{"formula": "alpha-B", "sg": "R-3m", "case": "at 2.5 GPa", "experimental value": "B (alpha-B, rhombohedral, R-3m): bulk modulus = 224 GPa (single crystal, single-crystal XRD under pressure)", "xc": "GGA-PBEsol", "B0 [GPa]": 228}
{"formula": "LaSc2F3At6", "sg": "Cm", "xc": "r2SCAN+D3(BJ)", "density [g/cm3]": 7.386, "average distance from each atom to its closest neighbor [Å]": 2.699, "a [Å]": 7.056, "unit-cell edge length b [Å]": 12.24, "unit-cell edge length c [Å]": 8.384, "cell angle beta (conventional cell) [°]": 106.3}
{"formula": "Ta3ZrW2", "sg": "P4/mmm", "case": "+3% uniaxial strain along [001]", "xc": "DFT-LDA", "mean atomic volume [Å³/atom]": 17.5}
{"formula": "Ca2Ga3Zn", "sg": "Cm", "xc": "r²SCAN", "ΔEf [eV/atom]": -0.55}
{"formula": "CsLiCdSe2", "sg": "I-4m2, tetragonal", "xc": "PBEsol+D3(BJ)", "mean atomic volume [Å³/atom]": 25.8}
{"formula": "Mg3Hg2Se5", "sg": "R3m", "xc": "HSE", "computed minimum direct band gap [eV]": 1.320}
{"formula": "MgCu", "sg": "Cmcm, orthorhombic", "case": "on the lattice of MgZn", "xc": "GGA-PBEsol", "average distance from each atom to its closest neighbor [Å]": 2.641, "mean Cu-site bond distance (CN = 11) [Å]": 2.826}
{"formula": "InCu3", "sg": "P-6m2, hexagonal", "xc": "HSE", "remark": "doubtful", "electronic density of states near the Fermi level (within about 0.2 eV) [states/eV per atom]": 0.223}
{"formula": "Ag3InGa2O6", "sg": "C2/m", "xc": "r2SCAN+D4", "ΔEf [eV/atom]": -1.38}
{"formula": "HgTl2PbBr4", "sg": "C2/m, monoclinic", "xc": "r²SCAN", "a [Å]": 13.86, "unit-cell edge length b [Å]": 4.531, "unit-cell edge length c [Å]": 9.458, "density [g/cm3]": 6.829, "average distance from each atom to its closest neighbor [Å]": 3.131, "cell angle beta (conventional cell) [°]": 111.5}
{"formula": "Mn2FeC6As6", "sg": "P-31m, trigonal", "xc": "GGA-PBEsol", "maximum spin magnetic moment on a single atom [μ_B]": 3.909}
{"formula": "Ti2Pt2SiGe", "sg": "P-4m2", "xc": "HSE", "remark": "doubtful: it includes the strain energy of another functional's geometry", "mixing energy relative to TiPtGe and TiPtSi in the F-43m structure [meV/atom]": -0.551}
{"formula": "TiNbGa2As2", "sg": "P4mm, tetragonal", "xc": "BEEF-vdW", "ΔEf [eV/atom]": -0.41}
{"formula": "NOF", "sg": "P212121", "case": "at 1.5 GPa", "xc": "rVV10", "remark": "doubtful: the cells may differ in a second way, such as a distortion that only some of them made, so their differences needn't come from the stated change", "softest optical mode frequency at q = 0 (negative if unstable) [cm-1]": 49.36}
{"formula": "tetragonal ZrO2", "case": "+1% biaxial strain in the (100) plane", "experimental value": "unstrained ZrO2 (P42/nmc): volume = 11.16 Å³/atom (diffraction)", "xc": "r²SCAN", "mean atomic volume [Å³/atom]": 11.4}
{"formula": "CdZnPb2As4", "sg": "I-4", "xc": "PET-OMAD-S (machine-learned potential)", "VRH shear modulus G [GPa]": 20.46, "isotropic Young's modulus in the Voigt–Reuss–Hill (VRH) scheme [GPa]": 53.74, "C11 [GPa]": 65.44, "C12 [GPa]": 38.47, "C13 [GPa]": 39.25, "C33 [GPa]": 67.07}